Computed values

With LDA, we obtain for Ti (space group P6/mmm) (6 GPa) (remark: without LO-TO splitting) a highest-frequency Γ mode without LO–TO splitting of 234 cm^-1.
With GFN1-xTB (tight binding), we obtain for GeSiC₂ (space group R3m) (+2.4% (0001) biaxial strain, out-of-plane dimension fixed) a conduction-band effective mass of 0.35 m_0.
Calculations on Ca2AsBr (space group R-3m) with PBEsol yield a Debye temperature from elastic wave velocities of 267.5 K.
Calculations on zinc-blende InP (space group F-43m) (+2% biaxial strain in the (111) plane) with LDA yield a strain-induced change in total energy of 8.797 meV atom⁻¹ and an avg. in-plane stress (+ = tension) of 2.749 GPa.
Calculations on CaCuO2 (space group P4/mmm) (at 5 GPa) with PET-OMAD-S (machine-learned potential) (remark: without LO-TO splitting) yield a highest-frequency Γ mode without LO–TO splitting of 622 cm^-1. In experiments on CaCuO2 (infinite-layer, P4/mmm), the highest zone-centre phonon is 573 cm⁻¹ (film, 300 K, infrared reflectivity).
Calculations on La₄O₄SeS (space group C2/m) with PBEsol yield a bulk modulus B of 104 GPa.
With PBEsol, we obtain for clausthalite (PbSe) (6 GPa) (remark: without LO-TO splitting) a highest-frequency Γ mode without LO–TO splitting of 89 cm^-1. In the lab, PbSe (Fm-3m) at ambient pressure shows a zone-centre TO phonon of 5.4 meV, or 43.6 cm⁻¹ (far-infrared reflection).
Calculations on KTcS4 (space group I41/a) with LAK (remark: doubtful: it includes the strain energy of another functional's geometry) yield a formation energy of -0.67 eV atom⁻¹.
With EAM (force field), we obtain for L11 NiCu a cell volume per atom of 11.3 A^3/atom.
Calculations on Ga₂AlN₃ (space group P3m1) (+2% (0001) biaxial strain, out-of-plane dimension fixed) with PBEsol yield a theoretical minimum direct band gap of 2.052 eV. Experimentally, Ga2AlN3 (alloy, P63mc) has a band gap of 4.09 eV (film, photoluminescence peak).
With PET-OMAD-S (machine-learned potential), we obtain for Cu3AlGa2O6 (space group C2/m) a modulus of rigidity (Hill average) of 61.10 GPa, an aggregate Young's modulus Y (VRH) of 163.4 GPa, a frequency of the highest optical mode at Γ in the computed cell of 712.1 cm^-1, an energy of mixing ΔE_mix (reference states: CuGaO₂ and CuAlO₂, both in space group R3̄m) of 4.359 meV atom⁻¹, a Hill-averaged Poisson ratio of 0.337 and a longitudinal sound velocity vl (polycrystalline) of 6.481 km s⁻¹.
With PBEsol, we obtain for zinc-blende CdTe (1.5 GPa) a C44 of 18.82 GPa, a Hill-averaged Poisson ratio of 0.374, a longitudinal sound velocity vl (polycrystalline) of 3.315 km s⁻¹, an aggregate shear-wave velocity VS of 1.485 km s⁻¹ and a Debye temperature from elastic wave velocities of 155.3 K. Experiment gives CdTe (F-43m) at ambient pressure a Poisson's ratio of 0.4 and a Debye temperature of 161 K (calorimetric, low-temperature heat capacity). Experiment gives CdTe (zinc blende, F-43m) at ambient pressure a C44 of 20.18 GPa (298 K). Experiment gives CdTe (zincblende, F-43m) at ambient pressure a longitudinal speed of sound of 3.4 km/s (300 K) and a transverse speed of sound of 1.7 km/s (300 K).